Simulation summary

compound & symmetry & method & result & observed \\
\hline
Li2SrOBr2 & Cmc21 & r2SCAN & calculated minimum direct band gap 3.58 eV & - \\
GaSnO4B & Pbcn, No. 60 & HSE06 & calculated minimum direct band gap 2.49 eV & - \\
YB3O6 & P63/m, No. 176 & r2SCAN & calculated minimum direct band gap 4.86 eV & - \\
ZrSn2SeS5 & P3m1 & HSE06 & calculated minimum direct band gap 2.03 eV & - \\
ZrLuO3I & C2/m, No. 12 & HSE06 & calculated minimum direct band gap 4.11 eV & - \\
kesterite CdCu2GeS4 & I-4, No. 82 & HSE06 & calculated minimum direct band gap 1.62 eV & CdCu2GeS4 (orthorhombic wurtzite-like, Pmn21): band gap 2.05 eV (quoted from earlier experiment) \\
Rb2O2 & Immm & HSE06 & calculated minimum direct band gap 3.47 eV & - \\
Be2TiO4 & I-42d & HSE06 & calculated minimum direct band gap 4.47 eV & - \\
TlSbTe2 & R-3m & HSE06+D3 & calculated minimum direct band gap 0.19 eV; volumetric mass density 7.65 g/cc; decomposition energy (negative if stable) -18 meV per atom & density 7.34 g/cm³ (X-ray density) \\
ZrSnO4 & Pca21 & r2SCAN & calculated minimum direct band gap 3.63 eV & - \\
YOF & P-3m1, No. 164 & HSE06 & calculated minimum direct band gap 6.76 eV & YOF (R-3m): band gap 7.2 eV (powder) \\
C6H4O4N4 & P-1, No. 2 & HSE06+D3 & calculated minimum direct band gap 2.66 eV; volumetric mass density 1.86 g/cc; decomposition energy (negative if stable) 88 meV per atom & - \\
LuAlF6 (lutetium aluminum fluoride) & Pn-3, No. 201 & HSE06 & calculated minimum direct band gap 9.68 eV & - \\
CsB3H8 & Cmc21 & HSE06 & calculated minimum direct band gap 7.35 eV & - \\
AgPbSeBr & P3m1 & HSE06 & calculated minimum direct band gap 1.80 eV & - \\
TaK2SbO6 & R-3m, No. 166 & r2SCAN & calculated minimum direct band gap 2.33 eV & - \\
monoclinic Mo2Ag2O7 & - & HSE06 & calculated minimum direct band gap 3.23 eV & Mo2Ag2O7 (P-1): smallest direct gap 2.71 eV (diffuse reflectance) \\
InAgP2Se6 & R3, No. 146 & HSE06 & calculated minimum direct band gap 1.66 eV & - \\
PbPa2ZrO8 & I-4 & HSE06 & calculated minimum direct band gap 2.75 eV & - \\
K2SnS3 (potassium tin sulfide) & Cmc21, No. 36 & r²SCAN+rVV10 & calculated minimum direct band gap 1.81 eV & - \\
K2Si4O9 & P-3, No. 147 & r2SCAN & calculated minimum direct band gap 5.27 eV & - \\
Zn2InN2F & I-4m2 & HSE06 & calculated minimum direct band gap 1.63 eV & - \\
AlCsSbI7 & Cm, No. 8 & r²SCAN+rVV10 & calculated minimum direct band gap 2.04 eV & - \\
Tl4Ge3Te5 & P1, No. 1 & HSE06 & calculated minimum direct band gap 1.35 eV & - \\
TeS2 & P-3m1, No. 164 & r2SCAN & calculated minimum direct band gap 0.75 eV & - \\
LiScS2 (lithium scandium sulfide) & P-3m1, No. 164 & HSE06 & calculated minimum direct band gap 3.46 eV & - \\
ZrNI & Cc, No. 9 & HSE06 & calculated minimum direct band gap 2.35 eV & - \\
Tl4SnS3 & I4cm & HSE06 & calculated minimum direct band gap 1.10 eV & - \\
zinc-blende BeSe & F-43m, No. 216 & HSE06 & calculated minimum direct band gap 5.38 eV & smallest direct gap 5.5 eV (zincblende, direct gap at zone centre) \\
TlAgZnTe2 & I-4m2 & HSE06 & calculated minimum direct band gap 1.57 eV & - \\
SnClF & Pnma, No. 62 & HSE06 & calculated minimum direct band gap 4.31 eV & - \\
orthorhombic YLaO3 & Pnma, No. 62 & HSE06 & calculated minimum direct band gap 6.33 eV & - \\